With revTPSS, we obtain for 1T-vanadium diselenide (P-3m1, #164) (remark: without LO-TO splitting) a highest zone-center phonon frequency of 346 cm-1. With r2SCAN, harmonic, we obtain for gallium nitride (GaN) (remark: without LO-TO splitting) a highest zone-center phonon frequency of 696 cm-1. Measurements on it find a highest zone-centre phonon of 692 cm⁻¹ (300 K, inelastic x-ray scattering). With vdW-DF2, we obtain for V2GeC (P63/mmc) (remark: without LO-TO splitting) a highest zone-center phonon frequency of 606 cm-1. With HSEsol, we obtain for rock-salt KCl (Fm-3m) (remark: without LO-TO splitting) a highest zone-center phonon frequency of 141 cm-1. When it is measured, the highest zone-centre phonon is 145.4 cm⁻¹. With PBE+D3, we obtain for trigonal lithium hexafluorozirconate (Li2ZrF6) (P-31m, #162) (remark: without LO-TO splitting) a highest zone-center phonon frequency of 565 cm-1. With optB86b-vdW, we obtain for β-silver molybdate (remark: without LO-TO splitting) a highest zone-center phonon frequency of 830 cm-1. When it is measured, the highest zone-centre phonon is 873 cm⁻¹ (powder, micro-Raman). Calculations on trigonal bismuth telluroiodide (BiTeI) (P3m1, #156) with rVV10 (remark: without LO-TO splitting) yield a highest zone-center phonon frequency of 142 cm-1. Experiment gives it a highest zone-centre phonon of 150 cm⁻¹ (trigonal layered ambient-pressure phase, single crystal, polarised Raman spectroscopy). With r2SCAN0, we obtain for orthorhombic lithium nickel phosphate (LiNiPO4) (Pnma, #62) (remark: without LO-TO splitting) a highest zone-center phonon frequency of 1187 cm-1.